Computed values

crystal & symmetry & case & theory & remark & calculated band gap [eV] & measured \\
\hline
Ba1 Bi1 K1 & P63/mmc & - & PBEsol & - & 0.00 & - \\
PdAu2 & R-3m & (11-20) surface, 7.1 Å film & LDA & - & 0.00 & - \\
Cu2 Pt1(11-20) surface & P-3m1 & 5.3 Å thick film & HSE06 & - & 0.00 & - \\
Br2 Cl4 Cs2 Te1(100) surface & I4/mmm & 3.8 Å thick film & HISS & - & 3.78 & - \\
In2 N4 Sc1 Y1 & P4mm & - & PBEsol & - & 0.54 & - \\
HgGeSb2 & I-42d & - & r2SCAN+SOC & - & 0.00 & - \\
BaScAuS3 & P21/m & (010) surface, 9.8 Å film & HISS & - & 2.37 & - \\
Ba1 Nb2 O8 Zr1 & P-3m1 & - & WC & - & 4.11 & - \\
Al2 Cu1 Ni1(11-20) surface & R3m & 8.2 Å thick film & HSE06 & - & 0.00 & - \\
Cd1 Ir7 & Immm & - & r2SCAN+SOC & - & 0.00 & - \\
Nb1 Ni2 Rh1(100) surface & Pmmn & 8.5 Å thick film & HSE06 & - & 0.00 & - \\
Cd3 Se2 Te1(010) surface & Cc & 11.4 Å thick film & HISS & - & 2.25 & - \\
In2Sb4S8ClF & Cm & - & r2SCAN+D3(BJ) & - & 1.71 & - \\
Ba1 O3 Sn2 & Cmcm & - & SCAN & - & 0.90 & - \\
Hg1 S3 Zn2 & P21 & - & r2SCAN & - & 1.24 & - \\
ordered SnS1.2Se0.8 & C2/m & - & HISS & doubtful: the k-points may have missed a band edge, or a crossing of bands & 2.01 & SnS1.2Se0.8 (alloy, P-3m1): band gap = 1.71 eV (300 K, piezoreflectance) \\